At the PET-OMat-S (machine-learned potential) level, bcc zirconium (P = 0.5 GPa) shows a volume per atom of 23 Å^3/atom. Experiment gives Zr (Im-3m) at ambient pressure a volume of 23.72 Å³/atom (diffraction).

According to PET-OMAD-S (machine-learned potential), BaPbZr2O6 [P4/mmm] (-4.5% uniaxial deformation along [110]) has a volume per atom of 14 Å^3/atom.

According to DFT-PBE, monoclinic InGaO3 [C2/m] (P = 10 GPa) has an electron effective mass of 0.22 m_e.

At the DFT-PBE level, LiMgSn [P63/mmc] shows a theoretical density of 3.738 g/cm^3, a mean nearest-neighbour distance of 2.952 Å, a cell parameter a of 4.939 Å, a c-axis length of 6.306 Å and an average of the 3 shortest interatomic distances from the Mg site of 2.852 Å.

At the DFT-PBEsol level, BaSrHfSnO6 [F-43m] (+1.5% uniaxial deformation along [110]) shows a volume per atom of 14 Å^3/atom.

At the DFT-PBE level, NaLiI6O16 [P-4] shows a cell parameter a of 8.091 Å, a c-axis length of 6.029 Å, a theoretical density of 4.406 g/cm^3 and a mean nearest-neighbour distance of 1.893 Å.

According to DFT-PBEsol, ordered Ge0.25Si0.75O2 [C2] (-1.6% uniaxial deformation along [100]) has a longest O–X distance (X = first-shell neighbor) of 1.762 Å.

At the PBE+D3(BJ) level, TiPtS2Se2 [P2/m] shows a formation energy per atom of -0.7 eV/atom.

According to PET-OMat-S (machine-learned potential), Sr3VMnO8 [R3m] has an incompressibility of 77 GPa.

At the SCAN level, ordered InAs0.25Sb0.75 [P3m1] (remark: doubtful: it includes the strain energy of another functional's geometry) shows a formation energy per atom of -0.2 eV/atom.

According to DFT-PBE, ordered PtGe0.125Si0.875 [Cm] has a cell parameter a of 12.07 Å, a b of 7.291 Å, a c-axis length of 5.677 Å, a theoretical density of 12.17 g/cm^3, a mean nearest-neighbour distance of 2.448 Å and a cell angle beta (conventional cell) of 90.11 °.

According to LAK, ordered Zr0.75Ti0.25C [Pm-3m] has a calculated band gap Eg of 0.0 eV.